DFT results

Calculations on LiHf4TiCo5Sb4Te2 (P3m1) with r2SCAN yield a G-modulus of 51 GPa and an E of 129 GPa.
Calculations on Sn2TeBr2 (R-3m) with r2SCAN+rVV10 yield a G-modulus of 11 GPa and an E of 29 GPa.
Calculations on Ac2CuSbTe5 (Pnma) with r2SCAN yield a G-modulus of 17 GPa and an E of 43 GPa.
With r2SCAN, we obtain for W2RhPt3 (C2) a G-modulus of 156 GPa and an E of 401 GPa.
Experiment gives Ti5Si3 (P63/mcm) a shear modulus of 96 GPa (single crystal, Hill average of elastic constants measured by resonance) and a Young's modulus of 234 GPa (single crystal, Hill average of elastic constants measured by resonance). With r2SCAN, we obtain for hexagonal pentatitanium trisilicide a G-modulus of 103 GPa and an E of 250 GPa.
Calculations on V2Fe4GeSi (P4/mmm) with r2SCAN yield a G-modulus of 116 GPa and an E of 291 GPa.
With r2SCAN+rVV10, we obtain for Cs5SnBi2P (Pnma) a G-modulus of 6 GPa and an E of 17 GPa.
Calculations on Ti3Mn2Ni5Sb5 (Imm2) with r2SCAN yield a G-modulus of 67 GPa and an E of 171 GPa.